Calculated properties

NaSn [P4/mmm]; WC; average Fermi velocity: 9.871 10⁵ m/s
L12 Ni<sub>3</sub>Ge; DFT-PBEsol; average Fermi velocity: 1.630 10⁵ m/s; free-carrier plasma energy averaged over all directions: 1.774 eV; product of resistivity and electron mean free path, averaged over directions: 25.49 10⁻¹⁶ Ω m²
hcp La; DFT-PBEsol (remark: doubtful); average Fermi velocity: 3.356 10⁵ m/s
B2 PdCu [Pm-3m], at 20 GPa; DFT-PBE; average Fermi velocity: 3.889 10⁵ m/s; free-carrier plasma energy averaged over all directions: 6.190 eV; product of resistivity and electron mean free path, averaged over directions: 8.335 10⁻¹⁶ Ω m²
epsilon-TiH<sub>2</sub>; revPBE (remark: doubtful); average Fermi velocity: 2.435 10⁵ m/s
CuAl<sub>2</sub> intermetallic [P-3m1]; DFT-PBE (remark: doubtful); average Fermi velocity: 10.53 10⁵ m/s
tantalum niobium nitride TaNbN<sub>2</sub> [P4/mmm], using the TaNbC<sub>2</sub> cell parameters; DFT (LDA) (remark: doubtful); average Fermi velocity: 8.075 10⁵ m/s
cubic ReO<sub>3</sub>; DFT-PBEsol; average Fermi velocity: 8.795 10⁵ m/s; free-carrier plasma energy averaged over all directions: 5.799 eV; product of resistivity and electron mean free path, averaged over directions: 13.07 10⁻¹⁶ Ω m²; vs measured: plasma energy = 5.5 eV